{"compound": "Fe6BGe2", "space_group": "No. 189", "method": "DFT-PBEsol", "bulk modulus [GPa]": 199}
{"compound": "TaNb intermetallic", "space_group": "No. 25", "method": "DFT-r2SCAN", "bulk modulus [GPa]": 188}
{"compound": "Mg2GdAu intermetallic", "space_group": "No. 139", "method": "PET-OMat-S (machine-learned potential)", "bulk modulus [GPa]": 62}
{"compound": "Mo2RhNi intermetallic", "space_group": "No. 123", "method": "DFT-HSE06", "bulk modulus [GPa]": 281}
{"compound": "barium molybdenum oxide (Ba3Mo2O9)", "space_group": "No. 166", "method": "vdW-DF-cx", "bulk modulus [GPa]": 111}
{"compound": "Hg2Sn2P3Sb", "space_group": "No. 5", "method": "MACE-MPA-0 (machine-learned potential)", "bulk modulus [GPa]": 49}
{"compound": "cesium osmium sulfide (Cs3OsS4)", "space_group": "No. 139", "method": "MACE-MPA-0 (machine-learned potential)", "remark": "doubtful: it relaxed to a cell whose proportions differ from the given one's by over 8%", "bulk modulus [GPa]": 20}
{"compound": "MoCd6 intermetallic", "space_group": "No. 225", "method": "vdW-DF-cx", "bulk modulus [GPa]": 85}
{"compound": "rock-salt RbH", "method": "WC", "bulk modulus [GPa]": 10, "experiment": "bulk modulus 10 GPa (powder, high-pressure X-ray diffraction)"}
{"compound": "MnTaNb intermetallic", "space_group": "No. 156", "method": "DFT-PBEsol", "bulk modulus [GPa]": 216}
{"compound": "Co5NiCu intermetallic", "space_group": "No. 107", "method": "PET-OMat-S (machine-learned potential)", "bulk modulus [GPa]": 172}
{"compound": "Fe5GaPb2", "space_group": "I4/mmm", "method": "DFT-PBEsol", "bulk modulus [GPa]": 121}
{"compound": "BeSnPSb", "space_group": "Cc", "system": "on the lattice of BeSnPAs", "method": "DFT-r2SCAN", "bulk modulus [GPa]": 101}
{"compound": "Fe2Te3", "space_group": "R-3", "method": "MACE-MPA-0 (machine-learned potential)", "bulk modulus [GPa]": 37}
{"compound": "MnNi6Hg intermetallic", "space_group": "No. 123", "method": "SevenNet-l3i5 (machine-learned potential)", "bulk modulus [GPa]": 149}
{"compound": "nickel aluminum germanide (Ni5Al4Ge)", "space_group": "No. 123", "method": "MACE-MPA-0 (machine-learned potential)", "bulk modulus [GPa]": 161}
{"compound": "ScPtPd2 intermetallic", "space_group": "No. 123", "method": "DFT-r2SCAN", "bulk modulus [GPa]": 178}
{"compound": "indium lead iodide (InPbI3)", "space_group": "No. 63", "method": "AM05", "bulk modulus [GPa]": 21}
{"compound": "Nb4Zn3", "space_group": "P6/mmm", "method": "DFT-r2SCAN", "bulk modulus [GPa]": 167}
{"compound": "TiMnIrSn intermetallic", "space_group": "No. 216", "method": "MACE-MPA-0 (machine-learned potential)", "bulk modulus [GPa]": 142}
{"compound": "V3Hf2Ta3C8", "space_group": "P2/m", "method": "DFT-r2SCAN", "bulk modulus [GPa]": 300}
{"compound": "hafnium titanium oxide (Hf3TiO2)", "space_group": "No. 12", "method": "DFT-PBEsol", "bulk modulus [GPa]": 184}
{"compound": "CdSe", "space_group": "Fm-3m", "method": "DFT (LDA)", "bulk modulus [GPa]": 80, "experiment": "bulk modulus 74 GPa (6-coordinate, high-pressure phase)"}
{"compound": "hafnium platinum selenide (Hf2PtSe6)", "space_group": "No. 148", "method": "r2SCAN+D3(BJ)", "bulk modulus [GPa]": 33}